DFT results

crystal, symmetry, system, method, result, lab value
Cu3MnNi4, I4/mmm, ε_biax = +0.5% in the (001) plane, DFT-PBE, lattice parameter a 5.153 Å; unit-cell parameter c 6.965 Å; density 8.626 g cm⁻³; average distance from each atom to its closest neighbor 2.520 Å; shortest Mn–neighbor distance in the first coordination shell 2.520 Å; maximum first-shell bond length around manganese 2.577 Å, -
MnP-type PtSi, -, -1% uniaxial strain parallel to [100], DFT-PBEsol, lattice parameter a 5.529 Å; lattice parameter b 3.621 Å; unit-cell parameter c 5.929 Å; density 12.49 g cm⁻³; average distance from each atom to its closest neighbor 2.417 Å; shortest Pt–neighbor distance in the first coordination shell 2.417 Å, "PtSi (oP8, Pnma): a = 5.93 Å (on the paper's own axes); unstrained PtSi (MnP type, Pnma): density 12.394 g/cm³ (X-ray density)"
YVO4, I41/amd, +3% uniaxial strain along [110], DFT-PBEsol, lattice parameter a 7.137 Å; unit-cell parameter c 6.233 Å; density 4.271 g cm⁻³; average distance from each atom to its closest neighbor 1.809 Å; shortest V–neighbor distance in the first coordination shell 1.711 Å; maximum first-shell bond length around vanadium 1.711 Å, "unstrained YVO4 (I41/amd): density 4.22 g/cm³ (298 K); unstrained YVO4 (wakefieldite, I41/amd): a = 7.105, c = 6.29 Å"
ZnCoNiSi, F-43m, at a pressure of 6 GPa, DFT-PBE, lattice parameter a 5.649 Å; density 7.780 g cm⁻³; average distance from each atom to its closest neighbor 2.446 Å, -
Ge8S3Se5, C2/m, at 1.5 GPa, DFT (r2SCAN), lattice parameter a 13.44 Å; lattice parameter b 7.767 Å; unit-cell parameter c 6.729 Å; density 5.378 g cm⁻³; average distance from each atom to its closest neighbor 2.722 Å; shortest Ge–neighbor distance in the first coordination shell 2.699 Å, -
tetragonal CsO2, -, at a pressure of 1.5 GPa, DFT-PBE, lattice parameter a 4.352 Å; unit-cell parameter c 7.206 Å; density 4.013 g cm⁻³; average distance from each atom to its closest neighbor 1.876 Å; shortest Cs–neighbor distance in the first coordination shell 2.929 Å; maximum first-shell bond length around cesium 3.150 Å, "CsO2 (I4/mmm) at ambient pressure: a = 4.477, c = 7.35 Å (293 K, diffraction), density 3.77 g/cm³ (292 K, pycnometry in toluene)"
CdK2Se2O6, R-3m, -, DFT-PBE, lattice parameter a 5.797 Å; unit-cell parameter c 19.40 Å; density 3.922 g cm⁻³; average distance from each atom to its closest neighbor 1.994 Å; shortest O–neighbor distance in the first coordination shell 1.729 Å; maximum first-shell bond length around oxygen 1.729 Å, "a = 5.697, c = 18.949 Å (298 K, diffraction)"
ordered Hf0.2Zr0.8O2, I4/m, ε_biax = -0.75% in the (001) plane, DFT-PBEsol, lattice parameter a 7.937 Å; unit-cell parameter c 5.073 Å; density 7.310 g cm⁻³; average distance from each atom to its closest neighbor 2.175 Å; shortest O–neighbor distance in the first coordination shell 2.170 Å; maximum first-shell bond length around oxygen 2.187 Å, -
SiZrO4, I-4m2, ε_biax = -2.4% in the (001) plane, DFT-PBE, lattice parameter a 3.663 Å; unit-cell parameter c 10.19 Å; density 4.453 g cm⁻³; average distance from each atom to its closest neighbor 1.836 Å; shortest O–neighbor distance in the first coordination shell 1.769 Å; maximum first-shell bond length around oxygen 1.858 Å, unstrained SiZrO4 (phase not stated): density 4.56 g/cm³ (tetragonal)
ordered Cd0.5Zn0.5O, P3m1, +0.75% uniaxial strain parallel to [0001], DFT-PBEsol, lattice parameter a 3.375 Å; unit-cell parameter c 17.00 Å; density 6.235 g cm⁻³; average distance from each atom to its closest neighbor 2.050 Å; shortest Zn–neighbor distance in the first coordination shell 1.943 Å; maximum first-shell bond length around zinc 2.033 Å, -
ZnCuO2, P-4m2, at a pressure of 4 GPa, DFT-PBEsol, lattice parameter a 3.103 Å; unit-cell parameter c 4.640 Å; density 5.982 g cm⁻³; average distance from each atom to its closest neighbor 1.936 Å; avg. NN distance at the Cu site (4 neighbors) 1.935 Å, -
AlGa5P6, C222, ε_biax = +1.2% in the (001) plane, DFT (r2SCAN), lattice parameter a 5.522 Å; lattice parameter b 16.57 Å; unit-cell parameter c 5.399 Å; density 3.775 g cm⁻³; average distance from each atom to its closest neighbor 2.373 Å; shortest Ga–neighbor distance in the first coordination shell 2.371 Å, -
TiSiO4, R-3m, at a pressure of 4 GPa, DFT-PBE, lattice parameter a 5.385 Å; unit-cell parameter c 28.50 Å; density 1.948 g cm⁻³; average distance from each atom to its closest neighbor 1.681 Å; shortest Ti–neighbor distance in the first coordination shell 1.764 Å; maximum first-shell bond length around titanium 1.811 Å, -
Sn2GeSeTe2, P3m1, -, DFT-PBE, lattice parameter a 4.339 Å; unit-cell parameter c 11.00 Å; density 5.965 g cm⁻³; average distance from each atom to its closest neighbor 2.947 Å; shortest Sn–neighbor distance in the first coordination shell 2.895 Å; maximum first-shell bond length around tin 3.372 Å, -
Mg3Zn2O5, R-3m, +1.5% uniaxial strain along [0001], DFT-PBE, lattice parameter a 3.021 Å; unit-cell parameter c 37.66 Å; density 4.749 g cm⁻³; average distance from each atom to its closest neighbor 2.140 Å; shortest Mg–neighbor distance in the first coordination shell 2.122 Å; maximum first-shell bond length around magnesium 2.141 Å, -
Nb3TaC2N2, Pmm2, ε_biax = +0.5% in the (001) plane, DFT (r2SCAN), lattice parameter a 2.877 Å; lattice parameter b 6.048 Å; unit-cell parameter c 5.174 Å; density 9.439 g cm⁻³; average distance from each atom to its closest neighbor 2.245 Å; shortest Nb–neighbor distance in the first coordination shell 2.236 Å, -